DFT results

When a neutral Ga vacancy (next to 1 As and 3 P) in CuPt-ordered Ga2PAs (space group R3m) (28-atom cell, from the pure elements) is calculated with DFT (LDA) (remark: doubtful: it includes the strain energy of another functional's geometry), the E_form is 4.36 eV.
When a nitrogen atom occupying a sulfur lattice site (NS) in ordered GaSe0.75S0.25 (space group P3m1, no. 156) (1 in 4) is calculated with PBE+D3(BJ), the energy of substitution is 2.46 eV.
When YTaO4 (space group P21) is calculated with DFT-PBEsol, the directional harmonic mean hole mass ⟨1/mh*⟩⁻¹ is 1.880 m₀, the GH is 87.81 GPa and the Young's modulus (Voigt–Reuss–Hill average) is 224.4 GPa. As measured, YTaO4 (P2/c) has a Young's modulus of 182 GPa (film, nanoindentation).
When a neutral vacancy on the iron sublattice (VFe) in FeNiB2 (space group Pmn21, no. 31) (32-atom cell) is calculated with DFT (r2SCAN), the average DOS within approximately ±0.4 eV of the Fermi level is 0.385 states/eV per atom.
We ran DFT-PBE on In4GaSbAs4 (space group Imm2, no. 44) (remark: doubtful: it includes the strain energy of another functional's geometry) and found that its ΔEf is -0.21 eV per atom.
We ran PW91 on tantala (space group Cmmm, no. 65) and found that its calculated Eg^dir is 2.813 eV. Experiment gives Ta2O5 (Amm2) a band gap of 4.0 eV (powder, diffuse reflectance).
We ran RPBE on a cupric oxide(1 0 1) slab (space group P42/mmc, no. 131) (10.3 Å film) (remark: doubtful: it includes the strain energy of another functional's geometry) and found that its surface energy per unit area is 0.39 J m⁻².
We ran DFT (LDA) on a nanosheet of arsenic (space group Cmce, no. 64) (1 layer) and found that its E_vac − E_VBM is 4.12 eV.
We ran PBE+D3 on Zn3CdTeSe2S (space group Cm) (remark: doubtful: it includes the strain energy of another functional's geometry) and found that its energy of mixing ΔE_mix (reference states: Zn4TeSe2S and Cd4TeSe2S, both in space group P-42m) is 10.80 meV per atom.
We ran DFT-PBE on a neutral Sc-on-In antisite in Sc2InAlN4 (space group R-3m) (32-atom cell, from the pure elements) (remark: doubtful: it includes the strain energy of another functional's geometry) and found that its E_form is -5.05 eV.
We ran WC on defect chalcopyrite zinc gallium telluride and found that its ΔEf is -0.34 eV per atom.
We ran DFT-PBEsol on a TiAl3-type Pd3In(1 0 0) slab (4.1 Å film) and found that its work function φ is 4.82 eV.
When a tin atom occupying a titanium lattice site (SnTi) in Sr2TiNbO6 (space group P4/mmm, no. 123) (1 in 4) is calculated with DFT (r2SCAN), the average DOS within approximately ±0.4 eV of the Fermi level is 0.230 states/eV per atom.
When an ordered KCl0.5Br0.5(11-20) slab (space group R-3m, no. 166) (9.0 Å film) is calculated with DFT-PBEsol, the calculated Eg^dir is 4.108 eV.
We ran DFT (r2SCAN) on a bromine atom occupying a selenium lattice site (BrSe) (site 1 of 2) in Cd3S2Se (space group P3m1, no. 156) (1 in 6) and found that its calculated maximum gap around the Fermi energy is 1.213 eV and its calculated gap between the highest occupied and lowest unoccupied levels is 0.000 eV.
We ran DFT-PBEsol on a KInTe2(1 0 1) slab (space group I4/mcm, no. 140) (5.5 Å film) and found that its mean NN distance is 2.977 Å, its slab thickness d between the centres of the outermost atoms is 4.075 Å and its closest atom–atom distance is 2.791 Å.
We ran PET-OMat-S (machine-learned potential) on ZrTiN (space group Pmn21) (remark: without LO-TO splitting) and found that its highest phonon wavenumber at q = 0 (without LO–TO splitting) is 537 cm^-1.
We ran MACE-MPA-0 (machine-learned potential) on Ba2TiNbO6 (space group Fm-3m, no. 225) and found that its average volume per atom is 13.8 A^3/atom.
When ZrTaSi4 (space group Pm, no. 6) is calculated with SCAN, the average DOS within approximately ±0.4 eV of the Fermi level is 0.383 states/eV per atom.
When a wurtzite zinc selenide(10-10) slab (7.0 Å film) is calculated with PET-OMAD-S (machine-learned potential), the surface energy per unit area is 0.35 J m⁻². In experiments on ZnSe (F-43m), the surface energy is 0.6 J/m² ((110) face, fracture energy, fracture experiments).
We ran DFT-PBEsol on CsCl-type PdMn and found that its calculated electronic band gap is 0.00 eV. In experiments on PdMn (P4/mmm), the band gap is 0 eV (metallic, no gap).
We ran DFT (r2SCAN) on Sr2ZrSnO6 (space group I4/m, no. 87) and found that its a-axis lattice constant is 5.742 Å and its c-axis length is 8.277 Å.
We ran DFT-PBEsol on ZnAl2O4 spinel (space group Fd-3m) and found that its a-axis lattice constant is 8.098 Å. When ZnAl2O4 (Fd-3m) is measured, a = 8.086 Å (spinel, X-ray diffraction).
When a CuTe2Br(0 1 0) slab (space group P21/c, no. 14) (9.6 Å film) is calculated with DFT-PBE, the mean NN distance is 2.506 Å, the slab thickness d between the centres of the outermost atoms is 8.852 Å and the closest atom–atom distance is 2.364 Å.
When a neutral Al interstitial in Ga5AlN4As2 (space group P3m1) (36-atom cell) is calculated with DFT (r2SCAN), the calculated gap between the highest occupied and lowest unoccupied levels is 0.000 eV.
When an AgPS3(1 1 0) slab (space group C2/m, no. 12) (17.0 Å film) is calculated with DFT-PBE, the E_vac − E_VBM is 5.72 eV.
When a neutral vacancy on the aluminum sublattice (VAl) in ordered Ga0.5Al0.5N (space group R-3m, no. 166) (32-atom cell, from the pure elements) is calculated with DFT-PBEsol, the E_form is 7.40 eV.
We ran rev-vdW-DF2 on a (110) film of Cd2As2O7 (about 11 Å thick) and found that its conduction band minimum below the vacuum level is 5.52 eV.
We ran DFT-PBE on a hexagonal diamond silicon(0001) slab (space group P63/mmc, no. 194) (15.9 Å film, hydrogen-capped) and found that its calculated electronic band gap is 0.67 eV. Experimentally, bulk Si (4-layer polytype, P63/mmc) has a band gap of 1.2 eV (optical transmission).
We ran DFT-PBEsol on a neutral C-on-N antisite (site 1 of 2) in Ti4CN3 (space group Cmmm) (32-atom cell, from the pure elements) and found that its E_form is 2.01 eV.
We ran rev-vdW-DF2 on a phosphorus atom occupying a selenium lattice site (PSe) in TaMoSe2Te2 (space group P-6m2, no. 187) (25% P) (remark: doubtful: the cells may differ in a second way, such as a distortion that only some of them made, so their differences needn't come from the stated change) and found that its average DOS within approximately ±0.4 eV of the Fermi level is 0.521 states/eV per atom.
When a neutral vacancy on the silicon sublattice (VSi) (site 1 of 9) in ordered Ge0.25Si0.75 (space group Cm, no. 8) (36-atom cell, Ge-rich) is calculated with AM05 (remark: doubtful: it includes the strain energy of another functional's geometry), the E_form is 3.71 eV.